Calculated properties

V2B [I4/mcm] by OFR2 → theoretical band gap 0.00 eV
orthorhombic Al1 B4 Mn3 [No. 47] by GGA-PBEsol → average DOS within approximately ±0.2 eV of the Fermi level 0.441 states/eV per atom, electron spin polarization in an energy window around E_F 17.64 %, maximum local spin moment 1.620 Bohr magnetons, MAE per atom (> 0 for easy axis) 0.018 meV/atom, uniaxial magnetocrystalline anisotropy constant K_u (positive for easy axis) 0.353 MJ/m³, orbital part of the moment on the most strongly magnetic element -0.005 Bohr magnetons
trigonal Mo1 N2 Ta3 [No. 156] by vdW-DF-cx → average DOS within approximately ±0.4 eV of the Fermi level 0.522 states/eV per atom
orthorhombic Fe1 Mn5 [No. 65] by PET-OMat-S (machine-learned potential) → VRH shear modulus G 77.29 GPa, E_Hill 198.7 GPa, ν_H 0.285, aggregate compressional wave velocity V_P 5.633 km/s, isotropic aggregate V_S 3.088 km/s, Debye temperature (elastic) 457.0 K
monoclinic Al2 Ba3 Ga1 Ir3 Sr3 [No. 8], +1.6% uniaxial strain along [010] by DFT-LDA → average DOS within approximately ±0.4 eV of the Fermi level 0.833 states/eV per atom
Ba2AuAg3Sn4 [P-4m2] by GGA-PBEsol → formation energy from the elements -0.48 eV/atom
rhombohedral Ag1 Sb1 Sn1 [No. 166] by HSE → theoretical band gap 0.00 eV
La2Ni4CuSi3 [P-4m2], -1.5% biaxial strain in the (110) plane by DFT-LDA → theoretical band gap 0.00 eV
cubic B1 N1 [No. 216] by GGA-PBEsol → mean atomic volume 5.9 Å³/atom [measured: volume = 5.91 Å³/atom (diffraction)]
tetragonal Ag3 Mg4 [No. 139] by GGA-PBEsol → mean atomic volume 18.3 Å³/atom
MnPtNiGa [F-43m] by DFT-LDA → magnetic moment 0.99 Bohr magnetons per atom
Be2Zn3S3Te2 [R3m], +1.8% shear strain between [0001] and [1-100] by DD-r2SCANH → theoretical band gap 1.94 eV
rhombohedral Cd6 S5 Se1 [No. 160] by PET-OMAD-S (machine-learned potential) → bulk elastic modulus 59 GPa
CsRbH2Cl4 [I422] by MACE-MPA-0 (machine-learned potential) → VRH shear modulus G 3.34 GPa, E_Hill 9.27 GPa, elastic constant C11 17.44 GPa, elastic constant C12 15.52 GPa, elastic constant C13 10.01 GPa, elastic constant C33 20.33 GPa
tetragonal H8 Si1 [No. 119] by vdW-DF-C09 (remark: without LO-TO splitting) → highest phonon wavenumber at q = 0 (without LO–TO splitting) 4098 cm-1
triclinic C14H4S12 [No. 2] by r2SCAN+D3(BJ) (remark: doubtful) → average electron effective mass 2.43 m_e
AuCl3 [P21/c] by OFR2 → strong optical absorption onset E_onset at 10 μm⁻¹ 1.696 eV, 589 nm reflectivity 27.91 %, real part of the complex refractive index at 589 nm 2.407, k at 589 nm 1.323, real part of the complex refractive index at 193 nm 1.791, k at 193 nm 0.315
tetragonal Fe2 Ni1 Pt1 Sn4 Ta4 [No. 82] by TASK → theoretical band gap 0.82 eV
monoclinic Mg2 N3 W1 [No. 15] by GGA-PBEsol (remark: without LO-TO splitting) → highest phonon wavenumber at q = 0 (without LO–TO splitting) 807 cm-1
trigonal Ag1 Al1 Mo2 O8 [No. 164], on the lattice of ScAgMo2O8 by r2SCAN+rVV10 → average electron effective mass 2.15 m_e
tetragonal Cu2 Mn1 Se4 Si1 [No. 121] by MACE-MPA-0 (machine-learned potential) → VRH shear modulus G 18.97 GPa, E_Hill 51.44 GPa, elastic constant C11 79.05 GPa, elastic constant C12 55.40 GPa, elastic constant C13 49.97 GPa, elastic constant C33 69.18 GPa
TiWNi2Si4 [P2/m] by PET-OMat-S (machine-learned potential) → bulk elastic modulus 159 GPa
monoclinic Al1 Hf1 N6 Zr4 [No. 12], -0.5% biaxial strain in the (001) plane by r²SCAN → average DOS within approximately ±0.4 eV of the Fermi level 0.255 states/eV per atom, elastic strain energy 0.825 meV/atom, average in-plane normal stress (+ tensile, − compressive) -2.013 GPa
orthorhombic Ca1 Mg1 O8 Ti4 [No. 38] by r²SCAN → average DOS within approximately ±0.4 eV of the Fermi level 0.423 states/eV per atom
orthorhombic Si4 Ta3 Zr3 [No. 38] by optB88-vdW → average DOS within approximately ±0.2 eV of the Fermi level 0.333 states/eV per atom
rhombohedral Ag1 Cu7 [No. 166] by r²SCAN → theoretical band gap 0.00 eV
orthorhombic Al2 Cu3 Zn1 [No. 74], -2.4% biaxial strain in the (001) plane by r²SCAN → cell length a 4.033 Å, unit cell dimension b 5.808 Å, c lattice constant 12.60 Å, density ρ 6.979 g/cm3, nearest-neighbor distance averaged over all atoms 2.481 Å, minimum distance from Zn to its nearest neighbors 2.498 Å
MgSn2Bi2 [R-3m] by r²SCAN → theoretical band gap 0.00 eV
tetragonal As1 O1 Y1 Zn1 [No. 129] by MACE-MPA-0 (machine-learned potential) → mean atomic volume 17.4 Å³/atom
rhombohedral Cu6 F8 Sr1 [No. 148] by GGA-PBEsol (remark: doubtful) → directionally averaged hole effective mass (harmonic mean) 5.411 m_e
Hf2SnS5Se [P3m1] by DFT-LDA → directionally averaged hole effective mass (harmonic mean) 0.272 m_e
orthorhombic Fe6 Ni1 Pd5 [No. 71] by EAM (force field) → wavenumber of the lowest-lying optical phonon at the Brillouin zone centre (negative if imaginary) 83.78 cm-1